DFT results

Task: estimate the PBEsol result for ScTe2 (scandium telluride) in Immm.
Answer: cell parameter a 3.889 Å, unit-cell parameter b 5.919 Å, lattice parameter c 13.52 Å, density 6.408 g/cm3, average nearest-neighbor distance 2.901 Å and shortest interatomic distance 2.876 Å

Q: What does HSE06 give for Ca2OPo in P4/nmm?
A: The cell parameter a is 4.569 Å, the lattice parameter c is 9.198 Å, the density is 5.277 g/cm3, the average nearest-neighbor distance is 2.525 Å and the mean Ca NN distance is 2.313 Å.

Task: estimate the PBEsol result for InGaO3 II.
Answer: cell parameter a 3.329 Å and lattice parameter c 12.06 Å
As measured, it has a = 3.31, c = 12.039 Å (diffraction).

Q: What does r²SCAN+D3(BJ) give for Hf3SSe2Te3 in R3?
A: The cell parameter a is 6.640 Å, the lattice parameter c is 19.41 Å, the density is 7.448 g/cm3, the average nearest-neighbor distance is 2.675 Å and the avg. interlayer spacing is 6.471 Å.

Q: What does PBEsol give for PdNiF2 in R-3m?
A: The cell parameter a is 2.849 Å, the lattice parameter c is 21.18 Å, the density is 6.794 g/cm3, the average nearest-neighbor distance is 2.106 Å and the shortest interatomic distance is 2.025 Å.

Task: estimate the r²SCAN result for Nb_Ta in Ta2MoMn intermetallic in P4/mmm (substitution level 1/16).
Answer: cell parameter a 3.137 Å, lattice parameter c 6.281 Å, ⟨d⟩ from the doped site to its 14 NNs 2.901 Å and volume change per atom 0.026 %

Task: estimate the r²SCAN result for Mn_Cr in C15 TaCr2 (substitution level 1/16).
Answer: cell parameter a 6.885 Å, ⟨d⟩ from the doped site to its 6 NNs 2.431 Å and volume change per atom -0.367 %

Task: estimate the r²SCAN result for Li_Si in Nb3Si2 (niobium silicide) in P4/mbm (dopant: Li, 6.25%).
Answer: cell parameter a 6.740 Å, lattice parameter c 3.490 Å, ⟨d⟩ from the doped site to its 9 NNs 2.650 Å and volume change per atom -0.187 %

Task: estimate the PBEsol result for Y_Sc in Sc2MnS4 (scandium manganese sulfide) in I4_1/amd (substitution level 1/8) (remark: not the ground state).
Answer: cell parameter a 7.438 Å, lattice parameter c 10.50 Å, ⟨d⟩ from the doped site to its 6 NNs 2.684 Å and volume change per atom 1.654 %

Task: estimate the r²SCAN result for LaRhNiSi2 in I-4m2.
Answer: cell parameter a 4.112 Å and lattice parameter c 10.07 Å

Task: estimate the r²SCAN result for GaN (gallium nitride).
Answer: cell parameter a 3.189 Å, lattice parameter c 5.195 Å, density 6.078 g/cm3, average nearest-neighbor distance 1.950 Å and N–neighbour distance averaged over the 4 closest atoms 1.951 Å
Experimentally, it has a = 3.19, c = 5.18 Å (2H) and a density of 6.15 g/cm³ (wurtzite, 300 K).

Task: estimate the HSE06 result for a nanosheet of Sn2PtS4Se2.
Answer: cell parameter a 3.667 Å, unit-cell parameter b 18.95 Å and thickness between the outermost atoms 3.061 Å

Task: estimate the PBEsol result for Ir_Co (next to 4 Co and 8 Fe) in MnFe5Co2Ni2 intermetallic in P4mm (dopant: Ir, 25%) (remark: doubtful).
Answer: cell parameter a 2.465 Å, lattice parameter c 17.55 Å, ⟨d⟩ from the doped site to its 12 NNs 2.509 Å and volume change per atom 1.514 %

Q: What does r²SCAN give for Ca_La (next to 12 La) in La7Zr intermetallic in Fm-3m (substitution level 1/28)?
A: The cell parameter a is 10.33 Å, the ⟨d⟩ from the doped site to its 12 NNs is 3.723 Å and the volume change per atom is 0.344 %.

Task: estimate the r²SCAN result for WN2 (tungsten nitride) in Fm-3m.
Answer: cell parameter a 4.901 Å, average nearest-neighbor distance 2.122 Å and W–neighbour distance averaged over the 8 closest atoms 2.122 Å

Task: estimate the r²SCAN result for Pt substituting for Pd in Y3PdAg2 in P4/mmm (1 in 4).
Answer: cell parameter a 3.569 Å, lattice parameter c 10.82 Å, ⟨d⟩ from the doped site to its 8 NNs 3.022 Å and volume change per atom -0.159 %

Task: estimate the PBEsol result for Ag_Zn in Mg5Zn intermetallic in Pmmm (substitution level 1/12).
Answer: cell parameter a 3.126 Å, unit-cell parameter b 3.134 Å, lattice parameter c 12.78 Å, ⟨d⟩ from the doped site to its 12 NNs 2.941 Å and volume change per atom 0.041 %

Q: What does PBEsol give for Rh substituting for Mn (14-fold site) in Mn3N2 in P4/mmm (1 in 24)?
A: The cell parameter a is 2.821 Å, the lattice parameter c is 11.68 Å, the ⟨d⟩ from the doped site to its 2 NNs is 1.994 Å and the volume change per atom is 1.490 %.

Task: estimate the r²SCAN result for Sc substituting for Au in δ-AuSn in P63/mmc (1 in 16).
Answer: cell parameter a 4.364 Å, lattice parameter c 5.625 Å, ⟨d⟩ from the doped site to its 8 NNs 2.933 Å and volume change per atom 0.834 %

Task: estimate the HSE06 result for Rh_P in chalcopyrite-type CuPN2 (dopant: Rh, 10%).
Answer: cell parameter a 4.491 Å, lattice parameter c 7.800 Å, ⟨d⟩ from the doped site to its 4 NNs 1.914 Å and volume change per atom 2.386 %

Task: estimate the r²SCAN result for Mo.
Answer: cell parameter a 3.155 Å, density 10.15 g/cm3, average nearest-neighbor distance 2.732 Å and Mo–neighbour distance averaged over the 8 closest atoms 2.732 Å
In the lab, it shows a = 3.146 Å (X-ray powder camera) and a density of 10.22 g/cm³ (at STP).

Task: estimate the r²SCAN result for TiRhCoIn intermetallic in I-4m2.
Answer: cell parameter a 4.388 Å and lattice parameter c 6.200 Å

Q: What does r²SCAN give for Hf2Zr2CN3 in P3m1?
A: The cell parameter a is 3.184 Å and the lattice parameter c is 10.97 Å.

Q: What does HSE06+D3 give for Bi4STe5 in Cm?
A: The cell parameter a is 20.89 Å, the unit-cell parameter b is 4.318 Å, the lattice parameter c is 7.467 Å, the density is 7.483 g/cm3, the average nearest-neighbor distance is 2.972 Å and the angle β between the conventional lattice vectors a and c is 97.05 deg.

Task: estimate the r²SCAN result for LaNiO6At in P312.
Answer: cell parameter a 5.296 Å and lattice parameter c 5.193 Å

Task: estimate the r²SCAN+D3(BJ) result for P_S (site 4 of 5) in W3MoS5Te3 in P1 (substitution level 1/10).
Answer: cell parameter a 3.312 Å, unit-cell parameter b 5.691 Å, lattice parameter c 13.60 Å, ⟨d⟩ from the doped site to its 3 NNs 2.425 Å and volume change per atom -0.783 %

Q: What does PBEsol give for Sc5B (scandium boride) in C2/m?
A: The cell parameter a is 5.643 Å, the unit-cell parameter b is 3.248 Å, the lattice parameter c is 13.87 Å, the density is 3.108 g/cm3, the average nearest-neighbor distance is 2.797 Å and the B–neighbour distance averaged over the 6 closest atoms is 2.387 Å.

Q: What does r²SCAN give for As substituting for Sb (site 2 of 3) in Y6Sb5Se in C2/m (1 in 15)?
A: The cell parameter a is 7.508 Å, the unit-cell parameter b is 12.98 Å, the lattice parameter c is 7.491 Å, the ⟨d⟩ from the doped site to its 6 NNs is 2.962 Å and the volume change per atom is -0.972 %.

Q: What does r²SCAN give for Zr_Y in YSc2 intermetallic in P-3m1 (substitution level 1/9)?
A: The cell parameter a is 3.386 Å, the lattice parameter c is 8.207 Å, the ⟨d⟩ from the doped site to its 12 NNs is 3.335 Å and the volume change per atom is -1.412 %.

Q: What does PBEsol give for Mg_Bi (5-fold site) in UBi2 intermetallic in P4/nmm (dopant: Mg, 6.25%) (remark: not the ground state)?
A: The cell parameter a is 4.437 Å, the lattice parameter c is 8.724 Å, the ⟨d⟩ from the doped site to its 5 NNs is 3.299 Å and the volume change per atom is 0.402 %.

Q: What does PBEsol give for BaAg2Te2 in Pnma?
A: The cell parameter a is 10.81 Å, the unit-cell parameter b is 4.576 Å, the lattice parameter c is 11.63 Å, the density is 7.026 g/cm3, the average nearest-neighbor distance is 2.907 Å and the shortest interatomic distance is 2.761 Å.
When it is measured, a = 10.89, b = 4.608, c = 11.813 Å (on the paper's own axes).

Q: What does r²SCAN give for Hf3ZrTi2N6 (hafnium zirconium titanium nitride) in P4/mmm?
A: The cell parameter a is 3.151 Å and the lattice parameter c is 13.39 Å.